{"formula": "LaLi2In", "sg": "Fm-3m", "case": "at 1 GPa", "xc": "AM05", "DOS within ~0.2 eV of EF [states/eV per atom]": 0.271, "mean magnitude of the group velocity on the Fermi surface [10⁵ m/s]": 3.713}
{"formula": "AlScYLaO6", "sg": "R3", "case": "+1.6% biaxial strain in the (10-10) plane", "xc": "r2SCAN meta-GGA", "strain energy Es [meV atom⁻¹]": 5.427, "mean in-plane normal stress in the tension-positive convention [GPa]": 4.744}
{"formula": "Ag2ClBr", "sg": "Amm2", "xc": "HSE06@PBE", "computed direct band gap [eV]": 2.744}
{"formula": "MgPbSSe", "sg": "Pmm2", "xc": "HSE06 hybrid DFT", "computed direct band gap [eV]": 2.443}
{"formula": "NiPS3", "sg": "C2/m", "case": "+1% biaxial strain in the (001) plane", "experiment": "unstrained NiPS3 (C2/m): ordered moment = 1.05 μB (for Ni, by neutron diffraction); unstrained NiPS3 (monoclinic, C2/m): band gap = 1.6 eV (approximate)", "xc": "HSE06 hybrid DFT", "computed direct band gap [eV]": 2.964, "max. atomic spin moment ms [Bohr magnetons]": 1.508}
{"formula": "BeBrCl", "sg": "Ima2", "xc": "GW (G₀W₀@PBEsol)", "computed E_gap [eV]": 8.3}
{"formula": "cubic perovskite cesium strontium trifluoride", "case": "on the lattice of CsHgF3", "xc": "DFT (PBE)", "remark": "without LO-TO splitting", "ω_max(Γ) [1/cm]": 408}
{"formula": "cubic strontium titanium trioxide", "sg": "Pm-3m", "case": "on the lattice of BaTiO3", "experiment": "unstrained SrTiO3 (cubic perovskite, Pm-3m): smallest direct gap = 3.75 eV", "xc": "HSEsol", "computed direct band gap [eV]": 3.451}
{"formula": "lithium hafnium oxide Li8HfO6", "sg": "R-3", "case": "-1% biaxial strain in the (0001) plane", "xc": "HSE06@PBE", "computed direct band gap [eV]": 7.339}
{"formula": "VSSe", "case": "free-standing 2D crystal", "xc": "BLYP", "remark": "doubtful", "IP [eV]": 5.6}
{"formula": "Rh-Ru-Zn compound RhRuZn2", "sg": "Fm-3m", "xc": "WC", "computed E_gap [eV]": 0.0}
{"formula": "magnesium manganese oxide Mg3Mn2O7", "sg": "Cmc2_1", "xc": "r2SCAN meta-GGA", "total magnetic moment per atom [μB/atom]": 0.5}
{"formula": "hafnium titanium boride Hf4TiB5", "sg": "Immm", "case": "on the lattice of Hf4TiC5", "xc": "LAK", "DOS within ~0.2 eV of EF [states/eV per atom]": 0.463}
{"formula": "sodium lithium carbide NaLiC2", "sg": "Imm2", "xc": "DFT (PBE)", "conduction-band effective mass [m_0]": 0.80}
{"formula": "ZnSiCl6", "sg": "P-3", "xc": "PBEsol+D3(BJ)", "remark": "doubtful: it includes the strain energy of another functional's geometry", "ΔHf [eV atom⁻¹]": -1.1}
{"formula": "La-Ni-Ga compound LaNiGa2", "sg": "Cmmm", "case": "+0.75% biaxial strain in the (001) plane", "xc": "DFT-LDA", "a-axis length [angstrom]": 4.190, "lattice parameter b [angstrom]": 17.38, "c [angstrom]": 4.123, "ρ [g/cm3]": 7.456, "mean nearest-neighbour distance [angstrom]": 2.591, "minimum first-shell distance around Ni [angstrom]": 2.385}
{"formula": "SrCdHf2O6", "sg": "Fm-3m", "xc": "PBE0", "computed direct band gap [eV]": 1.940}
{"formula": "GeSc2TeS3", "sg": "Imm2", "case": "+2.4% biaxial strain in the (001) plane", "xc": "PET-OMat-S (machine-learned potential)", "volume per atom [Å³ per atom]": 24}
{"formula": "potassium copper arsenide K3Cu3As2", "sg": "R-3m", "case": "-3% biaxial strain in the (0001) plane", "xc": "DFT (PBE)", "mh* (harmonic average over directions) [m_0]": 0.733, "strain energy Es [meV atom⁻¹]": 6.646, "mean in-plane normal stress in the tension-positive convention [GPa]": -1.399}
{"formula": "ScGaAs2", "sg": "R-3m", "xc": "DFT (PBEsol)", "DOS within ~0.2 eV of EF [states/eV per atom]": 0.421, "mean magnitude of the group velocity on the Fermi surface [10⁵ m/s]": 5.135}
{"formula": "thallium monochloride", "sg": "F-43m", "experiment": "TlCl (Pm-3m): volume = 29.68 Å³/atom (diffraction)", "xc": "PET-OMAD-S (machine-learned potential)", "volume per atom [Å³ per atom]": 43}
{"formula": "zirconium(IV) silicate", "sg": "Cmmm", "experiment": "ZrSiO4 (I41/amd): band gap = 7.1 eV (estimate from synchrotron-excited luminescence spectra)", "xc": "GW (G₀W₀@PBE)", "computed E_gap [eV]": 3.1}
{"formula": "PdSi", "sg": "P213", "case": "on the lattice of CoSi", "xc": "DFT (PBEsol)", "lowest optical phonon frequency at Γ (imaginary shown as negative) [1/cm]": 108.7}
{"formula": "R8 germanium", "case": "-2.25% biaxial strain in the (11-20) plane", "experiment": "unstrained Ge (Fd-3m): volume = 22.63 Å³/atom (diffraction)", "xc": "GFN1-xTB (tight binding)", "volume per atom [Å³ per atom]": 22}